Computed values

compound; method; computed electronic band gap [eV]; experimental value
spinel FeCr2O4; PBE0; 3.90; FeCr2O4 (Fddd): band gap = 2.5 eV (single crystal, 10 K, optical conductivity onset from reflectivity)
melilite-type Sr2MgSi2O7; r²SCANh; 6.14; optical gap = 7.0 eV (roughly, between 10 K and room temperature, from the excitation spectra of Eu²⁺)